Calculations on hexagonal N8Pb3Si3 [#174] (on the lattice of Ge3Si3N8) with PET-OMAD-S (machine-learned potential) yield a B_0 of 235 GPa. Calculations on tetragonal CuGe2PdSr [#119] with PBEsol+DMFT yield a largest persistent d-electron local moment in the paramagnet of 0.025 Bohr magnetons, a largest instantaneous d-shell magnetic moment of 0.692 Bohr magnetons and a quasiparticle mass renormalization of 1.006. With PET-OMat-S (machine-learned potential), we obtain for hexagonal AuCaP [#187] a minimum optical phonon frequency ω_min at the Γ point (imaginary modes negative) of 45.29 cm^-1. Calculations on orthorhombic AlMo4Ru3 [#47] with GGA-PBEsol yield a N(E) within ~0.2 eV of E_F of 1.134 states/eV per atom. With PET-MAD-S 1.6 (machine-learned potential), we obtain for tetragonal magnesium orthogermanate (Mg2GeO4) [#122] (-3% biaxial strain in the (001) plane) a volume per atom of 12 Å³/atom. When unstrained Mg2GeO4 (Fd-3m) is measured, the volume is 10.01 Å³/atom (diffraction). With r²SCAN+D3(BJ), we obtain for SrMg2Ag4 [I4/mmm] (remark: doubtful) a N(E) within ~0.2 eV of E_F of 0.326 states/eV per atom. Calculations on monoclinic ferric iodide (FeI3) [#12] with optB86b-vdW yield a highest spin magnetic moment among all atomic sites of 3.457 Bohr magnetons. With PET-MAD-S 1.6 (machine-learned potential), we obtain for tetragonal Au4Ti [#87] a volume per atom of 17 Å³/atom. With r²SCAN, we obtain for Cd3Zn4S5Se2 [R3m] a crystal density of 4.762 g/cm^3, a mean NN distance of 2.412 Å, a lattice parameter a of 3.982 Å, a length of lattice vector c of 69.86 Å and a mean bond length between the Cd site and its 4 nearest neighbours of 2.561 Å. Calculations on tetragonal Al4CoCu3 [#123] with r²SCAN yield a magnetic moment per atom of 0.1 μ_B/atom. With PET-MAD-S 1.6 (machine-learned potential), we obtain for orthorhombic Au2BiSn [#51] a volume per atom of 24 Å³/atom. With r²SCAN, we obtain for tetragonal BiO4Y [#141] (-2.4% biaxial strain in the (001) plane) a lattice parameter a of 7.137 Å, a length of lattice vector c of 7.110 Å, a crystal density of 6.638 g/cm^3, a mean NN distance of 2.031 Å, a minimum first-shell coordination distance d_min of O of 1.989 Å and a longest O bond length in the first coordination shell of 1.989 Å. With MS-B86bl, we obtain for Ge5Te6 [R-3m] a N(E) within ~0.4 eV of E_F of 0.496 states/eV per atom. Calculations on tetragonal Ru4V5W [#123] with GGA-PBEsol yield a B_0 of 273 GPa. Calculations on orthorhombic BNi2Pd [#63] (-1% biaxial strain in the (001) plane) with GGA-PBEsol yield a volume per atom of 10 Å³/atom. With LDA, we obtain for trigonal S2Se2SnW [#164] (remark: doubtful: it includes the strain energy of another functional's geometry) an E_f of -0.4 eV per atom. With SevenNet-0 (machine-learned potential), we obtain for tetragonal FeMn7 [#139] (remark: without LO-TO splitting) a highest Γ-point phonon frequency of 272 cm^-1. Calculations on Pt2CuAl4 [R-3m] with r²SCAN yield a N(E) within ~0.2 eV of E_F of 0.299 states/eV per atom. With r²SCAN-L, we obtain for orthorhombic Al2Cu2IrRu [#42] a volume per atom of 14 Å³/atom. With PET-OMat-S (machine-learned potential), we obtain for orthorhombic MnNiSn [#63] a volume per atom of 15 Å³/atom. Calculations on LaMgGa [P63/mmc] with r²SCAN+D3(BJ) yield an E_f of -0.5 eV per atom. Calculations on trigonal Co9Fe2Pd [#156] with EAM (force field) (remark: without LO-TO splitting) yield a highest Γ-point phonon frequency of 315 cm^-1. With RPA@r²SCAN, we obtain for orthorhombic B2VW [#38] an E_f of -0.7 eV per atom. Calculations on cubic Ga2In6N [#225] with HSE yield a calculated electronic band gap of 0.0 eV.